Calculated properties

HSE06, on the structure from r2SCAN+U+rVV10 predicts that tetragonal Cl₄Cs₂Mn (I4/mmm) has a HSE06 electronic dielectric constant of 2.75.
AMSET (on r2SCAN's bands) gives NaTl3Th2Te6 (C2/m) (wavelength: 380, thickness: 500, diameter: 5, bias: 0, gap: HSE06, bands: semilocal) a μn (photodiode) of 3.5 cm²/(V s) and a μh (photodiode) of 47.7 cm²/(V s).
r²SCAN gives orthorhombic NbPV (Pnma) a formation energy of -0.99 eV per atom.
r²SCAN predicts that a (100) slab of monoclinic SSiTe (P2₁/c) has a valence band maximum below the vacuum level of 5.88 eV.
r2SCAN+rVV10, from the Fermi surface gives hexagonal MnScSi (P6̄2m) an average plasma frequency ωp of 1.35 eV.
HSE06+D3 predicts that monoclinic Cl₂DyI (C2/m) (window: 120 400) has a dS/dΩ of the strongest Raman line within 120–400 cm⁻¹ (HSE06) of 113.0 10⁻⁹ per cm and steradian, a HSE06-calculated total Raman efficiency S_tot in the 120–400 cm⁻¹ window without LO lines of 237.5 10⁻⁹ per cm and steradian, an area of the dominant Raman band in the 120–400 cm⁻¹ window normalised to the whole-spectrum area, from the HSE06 hybrid functional of 29 % and a frequency of the highest optical mode at Γ calculated with the HSE06 hybrid functional, neglecting LO–TO splitting of 261 cm-1.
r²SCAN gives wurtzite GaP (P6₃mc) a V/N of 20.3 Å3/atom. Measurements on GaP (F-43m) find a volume of 20.24 Å³/atom (diffraction).
r²SCAN gives orthorhombic Ca₃Cu₆Ga₅ (Immm) a ρel-ph (T = 300 K, lowest-resistivity direction) of 25.36 μΩ·cm.
PBEsol gives D022 Al₃Nb (I4/mmm) an ω_log of 31.0 meV and a λep⟨(ħω)²⟩ of 99 meV².
r2SCAN+rVV10 predicts that InSiTe3 (P-31m) has a V/N of 31.3 Å3/atom.
r²SCAN predicts that orthorhombic Al₆Fe₅Mn (Cmmm) has a shear modulus μ of 70 GPa and a Young's modulus of 178 GPa.
r2SCANh gives tetragonal AgAlCd₂S₄ (I4̄2m) a V/N of 23.2 Å3/atom.
r²SCAN predicts that orthorhombic InOTi₃ (Cmcm) has a shear modulus μ of 65 GPa and a Young's modulus of 169 GPa.
strained cells' levels (r2SCAN, without spin-orbit coupling) gives orthorhombic Ag₂SnTe₄Tl₂ (Fmm2) a hole deformation potential of 1.8 eV.
r²SCAN gives the (110) surface of Fe5Co4Ge (C2/m) a surface formation energy of 2.55 J/m2.
r2SCAN+rVV10 gives Ba2TiO4 (P21/c) a net spin moment of 0.00 μB/atom.
r²SCAN gives NdScGe (I4/mmm) a theoretical density of 5.84 g/cc, a ΔE vs. competing phases of -47 meV atom⁻¹ and an electronic DOS g(EF) of 0.49 per eV per atom.
r²SCAN predicts that orthorhombic Hf₂NbSn (Cmcm) has a net spin moment of 0.00 μB/atom.
r2SCAN+rVV10 gives a (001) slab of tetragonal NbSe₂Ta₃ (P4mm) a surface formation energy of 0.28 J/m2.
r²SCAN predicts that Ca3In2O6 (Pmc21) has a B0 of 125 GPa.
r²SCAN predicts that trigonal BaO₃Ra₂ (P3̄m1) has a shear modulus μ of 34 GPa and a Young's modulus of 87 GPa.
AMSET without the carriers' screening of phonons (r2SCAN's bands fitted to HSE06's, with spin-orbit coupling) gives tetragonal AlCuGeSe₄ (I4̄) a polar optical phonon (POP) fraction of intrinsic hole scattering at 600 K of 94 %, an AMSET peak σS² along the most favorable axis divided by σS² along the least favorable axis at equal p-type doping and 600 K of 1.1, a maximum p-type power factor along the best axis at 600 K from AMSET of 24.3 μW/(cm K²), a σ (p = 10¹⁹ cm⁻³, 600 K, AMSET) of 22 S/cm and a hole drift mobility μ computed using AMSET at a carrier density of 10¹⁹ cm⁻³ and 600 K of 14 cm²/(V s).
HSE06 predicts that Mn2AlCr3Se8 (R-3m) has a calculated Eg^dir of 1.91 eV.
r2SCAN+rVV10 predicts that a (102) slab of tetragonal In₆PdSr (P4/mmm) has a surface formation energy of 0.76 J/m2.
DD-RSH-CAM with spin-orbit coupling predicts that rhombohedral GaO₄ScZn (R3m) has a calculated band gap of 5.64 eV.
r2SCAN+rVV10 predicts that a (112) slab of tetragonal O₄SeSr (I4₁/a) has a surface formation energy of 0.73 J/m2.
r²SCAN predicts that orthorhombic OTi₃Zn (Cmcm) has a shear modulus μ of 98 GPa and a Young's modulus of 243 GPa.
r2SCAN+rVV10 gives tetragonal La₁₀O₃Sn₄ (I4/mmm) a formation energy of -1.63 eV per atom.
r2SCAN, with independent particles gives tetragonal FeMoTa₆ (I4/mmm) (gap: HSE06) a thickness giving an optical density (OD) of 3 at a wavelength of 193 nm of 36 nm, a real part of the film's complex refractive index at 193 nm of 1.60 and an optical constant k of the film at 193 nm of 2.99.
r²SCAN gives tetragonal Ag₃Sc₄Zn (P4/mmm) a calculated band gap of 0.00 eV.
r2SCAN+rVV10 gives Bi2ScS4Br (P21/m) a formation energy of -1.04 eV per atom.
r²SCAN predicts that a (101) slab of tetragonal Ir₃Si (I4/mcm) has a surface formation energy of 2.46 J/m2.